DFT results

Task: estimate the r2SCAN meta-GGA result for ordered Cd0.2Hg0.8Te [No. 119] (remark: without LO-TO splitting).
Answer: ω_max(Γ) 145 cm^-1
Experimentally, Cd0.2Hg0.8Te (alloy, F-43m) has a highest zone-centre phonon of 154.2 cm⁻¹ (film, 30 K, far-infrared reflectivity).

Task: estimate the MVS result for DyIrSi3 [No. 107] (uniaxial strain ε = +1% along [100]) (remark: doubtful: the cells may be in different spin or electronic states, so their differences needn't come from the stated change).
Answer: net magnetic moment μ 0.95 μB per atom

Task: estimate the r2SCAN meta-GGA result for Pd8Ga [I4/mmm].
Answer: calculated density 11.51 g/cc, mean NN distance 2.726 Å, lattice parameter a 8.280 Å, lattice parameter c 3.875 Å and mean Ga-site bond distance (CN = 12) 2.731 Å

Q: What does r2SCAN meta-GGA give for Sr4Ir4CdInSi2 [No. 107]?
A: The density of electronic states g(E) within roughly 0.4 eV on either side of the Fermi level is 0.375 states/eV per atom, the max. Γ phonon freq. (computed cell) is 382.7 cm^-1 and the ΔH_mix relative to Sr2Ir2InSi (P4mm) and Sr2Ir2CdSi (P4mm) is 0.793 meV/atom.

Task: estimate the HSE06 hybrid DFT result for HfAgZnIn [No. 99].
Answer: stiffness matrix element C13 75.96 GPa, stiffness matrix element C33 122.5 GPa, stiffness matrix element C44 57.39 GPa, polycrystalline Poisson's ratio ν (Hill average) 0.301, isotropic aggregate VP 3.861 km s⁻¹ and S-wave velocity of the polycrystalline material 2.059 km s⁻¹

Q: What does r2SCAN meta-GGA give for Al2Se2Te [I41md] (-1.5% uniaxial strain along [100]) (remark: without LO-TO splitting)?
A: The ω_max(Γ) is 435 cm^-1.

Task: estimate the RS-DDH result for KO3Cl phase II [R3m].
Answer: theoretical minimum direct band gap 8.950 eV
In the lab, KO3Cl (P21/m) shows a band gap of 8.0 eV (reflection and photoemission yield spectra).

Task: estimate the WC result for Zn4SeS3Br4 [No. 1].
Answer: mh* (harmonic average over directions) 1.002 m0

Q: What does PET-OMat-S (machine-learned potential) give for TiCo2Ge [Fm-3m] (+2% biaxial strain in the (110) plane, other dimensions held)?
A: The total energy per atom referenced to zero strain is 12.26 meV/atom and the mean in-plane stress σ∥ (positive = tensile) is 7.571 GPa.

Task: estimate the r2SCAN meta-GGA result for LuMo5 [No. 123] (with the lattice vectors of LaMo5).
Answer: density of electronic states g(E) within roughly 0.2 eV on either side of the Fermi level 0.837 states/eV per atom

Task: estimate the BEEF-vdW result for AgGaSTe [Cc].
Answer: CBM effective mass 0.08 m0

Task: estimate the revTPSS result for ordered Sn0.25Ge0.75Se0.75Te0.25 [No. 6].
Answer: CBM effective mass 0.47 m0

Q: What does HSE06+D3(BJ) give for NbMoSe3Te [No. 156] (-3% equibiaxial strain in (0001), other strain components zero)?
A: The density of electronic states g(E) within roughly 0.2 eV on either side of the Fermi level is 0.369 states/eV per atom, the total energy per atom referenced to zero strain is 28.23 meV/atom and the mean in-plane stress σ∥ (positive = tensile) is -7.650 GPa.

Task: estimate the r2SCAN meta-GGA result for SrMg2AsP [P-3m1] (2 + 2 superlattice).
Answer: formation energy per atom -1.15 eV/atom

Task: estimate the r²SCAN+D3(BJ) result for MgZn3S4 [Amm2] (remark: doubtful: it includes the strain energy of another functional's geometry).
Answer: formation energy per atom -1.19 eV/atom

Q: What does r2SCAN meta-GGA give for Ta2NbTiN4 [No. 25]?
A: The calculated density is 11.00 g/cc, the mean NN distance is 2.201 Å, the lattice parameter a is 2.930 Å, the lattice constant b is 5.667 Å, the lattice parameter c is 5.079 Å and the mean Ti-site bond distance (CN = 6) is 2.202 Å.

Q: What does DFT (PBEsol) give for Ru3RhAl4 [No. 65]?
A: The density of electronic states g(E) within roughly 0.2 eV on either side of the Fermi level is 0.672 states/eV per atom, the polycrystalline shear modulus in the Voigt-Reuss-Hill approximation is 116.6 GPa, the polycrystalline Young's modulus (Hill) is 297.0 GPa, the polycrystalline Poisson's ratio ν (Hill average) is 0.273, the isotropic aggregate VP is 6.788 km s⁻¹ and the S-wave velocity of the polycrystalline material is 3.791 km s⁻¹.

Task: estimate the optB88-vdW result for chalcopyrite CuBSe2.
Answer: theoretical band gap Eg 1.84 eV

Q: What does RS-DDH give for RbAgTl2BrCl3 [No. 6]?
A: The theoretical minimum direct band gap is 4.576 eV.

Task: estimate the DFT (PBEsol) result for TaMoRhPt [No. 47].
Answer: S-wave velocity of the polycrystalline material 3.065 km s⁻¹ and θD from the mean sound velocity 411.6 K

Q: What does HSE06 hybrid DFT give for ordered Ga0.25Sc0.25In0.5N [No. 65]?
A: The volume is 11.5 Å³ per atom.

Task: estimate the HSE06 hybrid DFT result for Rb2CaMgF6 [No. 225].
Answer: theoretical band gap Eg 9.09 eV

Q: What does DFT-LDA give for AlBAs2 [No. 31]?
A: The theoretical band gap Eg is 0.42 eV.

Task: estimate the vdW-DF2 result for BiNbO4 [C2] (on the lattice of BiVO4).
Answer: theoretical band gap Eg 3.52 eV
As measured, unstrained BiNbO4 (phase not stated) has a band gap of 3.5 eV.

Q: What does HSE06 hybrid DFT give for Nb3Ru [Fm-3m]?
A: The volume is 16.4 Å³ per atom.

Task: estimate the r²SCAN+SOC result for FrBaF3 [No. 161].
Answer: mh* (harmonic average over directions) 1.733 m0

Task: estimate the SevenNet-l3i5+D3(BJ) (machine-learned potential) result for PtN2O2 [R-3m] (remark: without LO-TO splitting).
Answer: ω_max(Γ) 2419 cm^-1

Task: estimate the DFT (PBEsol) result for CaZnLaAg [No. 99] (remark: without LO-TO splitting).
Answer: ω_max(Γ) 167 cm^-1

Task: estimate the HSE06 hybrid DFT result for SrTe (strontium monotelluride) [No. 194] (external pressure of 6 GPa).
Answer: volume 33.2 Å³ per atom

Q: What does r²SCAN+SOC give for Nb5Si [Cmmm]?
A: The density of electronic states g(E) within roughly 0.2 eV on either side of the Fermi level is 0.751 states/eV per atom.

Q: What does rev-vdW-DF2 give for M'-yttrium orthotantalate ((010) in-plane biaxial strain of -0.5%)?
A: The theoretical minimum direct band gap is 4.537 eV.
Experimentally, unstrained YTaO4 (C2/c) has a band gap of 5.0 eV (transmittance).

Q: What does HSE06 hybrid DFT give for ordered W0.75Mo0.25Ta2 [No. 71] (external pressure of 16 GPa)?
A: The density of electronic states g(E) within roughly 0.4 eV on either side of the Fermi level is 0.736 states/eV per atom.